Simulation summary

* Pb2O3 in P2_1/c, No. 14, (010)-oriented surface, 8.6 Å slab: r2SCAN meta-GGA ionization energy 5.55 eV
* MgZnO2 in P-4m2, No. 115, neutral zinc vacancy defect, 32-atom supercell, referenced to the pure elements: DFT (PBEsol) E_form 6.11 eV
* W2S3Se in Pmn21, sheet, 1 layer: PBE+D3(BJ) (remark: doubtful) CBM depth below vacuum 3.90 eV
* Fe4Ni in I4/m, (110) surface, 4.5 Å film: DFT (PBE) work function 4.04 eV
* cubic BAs in F-43m, (110) surface, 10.2 Å film: DFT (PBE) surface energy σ 1.46 J/m2
* CdMg3SeS3 in Pmm2: GLLB-SC electron effective mass m* 0.28 m_0
* WS2 in P63/mmc, sheet, 1 layer: vdW-DF ionization energy 5.93 eV [experimental value: WS2 (R3m): ionisation energy = 5.74 eV (film, 1 layer)]
* SnSiC2 in P3m1, No. 156, neutral tin vacancy defect (site 1 of 3), 36 atoms per supercell: r2SCAN meta-GGA (remark: doubtful: the moment doesn't fit the electron count, so bands are partly filled on this k-mesh) net magnetic moment of the simulation cell (spin only) 3 Bohr magnetons, maximum local spin moment 0.380 Bohr magnetons
* cotunnite-type CaH2, (100)-oriented surface, 8.9 Å slab: DFT (PBE) CBM depth below vacuum 2.25 eV
* H2P2ZrO6 in P-3m1, No. 164, two-dimensional (2D) nanosheet, 1-layer slab: DFT (PBEsol) calculated minimum vertical band gap 3.983 eV
* HfZrCN in R3m, No. 160, molybdenum-on-hafnium substitution, on 1 of 7 sublattice sites: revPBE density of states within about 0.4 eV of the Fermi energy 0.232 states/eV per atom
* KRbZrF6 in P-3m1: PET-MAD-S 1.6 (machine-learned potential) atomic volume 16.5 Å^3/atom
* rock-salt InN in Fm-3m, (110) surface, 6.6 Å film: revPBE+D3(BJ) work function 4.38 eV
* RuCo3Si4 in R3, No. 146, neutral cobalt vacancy defect, 32 atoms per supercell: DFT (PBEsol) (remark: doubtful) density of states within about 0.4 eV of the Fermi energy 0.464 states/eV per atom, spin polarization near the Fermi level -14.71 %
* Co3NiSi8 in Pm-3m, No. 221: rSCAN density of states within about 0.4 eV of the Fermi energy 0.247 states/eV per atom
* TiMo2 in Fmmm, No. 69: EAM (force field) atomic volume 16.2 Å^3/atom
* Ge2Si in Pmn2_1, No. 31, (100)-oriented surface, film thickness: 7.8 Å, termination: H: RPBE ionization energy 4.47 eV
* SiSe2 in Ibam: GW (G₀W₀@PBE) calculated band gap E_g 2.78 eV [experimental value: SiSe2 (phase not stated): band gap = 2.4 eV]
* TiIrO4 in Cmmm: DFT (PBEsol) density of states within about 0.2 eV of the Fermi energy 0.369 states/eV per atom
* GeSiO4 in P2_1, No. 4, (001)-oriented surface, 7.0 Å slab: DFT (PBEsol) CBM depth below vacuum 5.11 eV
* BaSrHf2O6 in Cmmm, No. 65, neutral interstitial lithium atom, 30-atom supercell, referenced to the pure elements: MACE-MPA-0 (machine-learned potential) E_form 1.62 eV
* TiPtSi in F-43m, (110) surface, 10.4 Å film: HSEsol (remark: doubtful: the step to a band edge, which was taken from another method's bands, may not hold here) calculated minimum vertical band gap 0.527 eV
* Ge2BiSbTe4Se in Cm, No. 8: AM05 (remark: doubtful: it includes the strain energy of another functional's geometry) heat of formation -0.11 eV per atom
* InBNAs in R3m: DFT (PBEsol) density of states within about 0.2 eV of the Fermi energy 0.040 states/eV per atom
* alpha-CuInSe2, silicon-on-indium substitution, on 1 of 8 sublattice sites: r2SCAN meta-GGA lattice parameter a 5.791 Å, c-axis lattice parameter 11.61 Å, average distance from the impurity site to the 4 nearest atoms 2.467 Å, atomic volume change ΔΩ/Ω_0 -1.043 %
* hcp Al, (0001)-oriented surface, 11.7 Å slab: MEAM (force field) surface energy σ 0.55 J/m2 [experimental value: Al (Fm-3m): mean surface energy = 0.98 J/m² (solid-vapor surface)]
* In4Al4As3Sb5 in Cm, No. 8, neutral arsenic vacancy defect (site 2 of 3), 48 atoms per supercell: DFT (PBEsol) (remark: doubtful) net magnetic moment of the simulation cell (spin only) 0.207 Bohr magnetons, maximum local spin moment 0.016 Bohr magnetons
* chalcopyrite AgGaS2 in I-42d, No. 122: DFT-LDA atomic volume 20.5 Å^3/atom [experimental value: volume = 21.15 Å³/atom (diffraction)]
* SiGeS2Se2 in P1, No. 1: PBE0@PBE calculated band gap E_g 3.01 eV
* Cd3S2Se in P31m, neutral S vacancy (site 2 of 2), 36-atom cell, from the pure elements: DFT (PBEsol) E_form 2.51 eV
* BaPSe3 in P21/c, (010) surface, 12.2 Å film: DFT (PBE) average distance from each atom to its closest neighbor 2.439 Å, slab thickness between the outermost nuclei 12.00 Å, shortest interatomic contact 2.199 Å
* Sn3GeO4 in I4mm, No. 107, two-dimensional (2D) nanosheet, 2 ML: DFT-LDA ionization energy 4.91 eV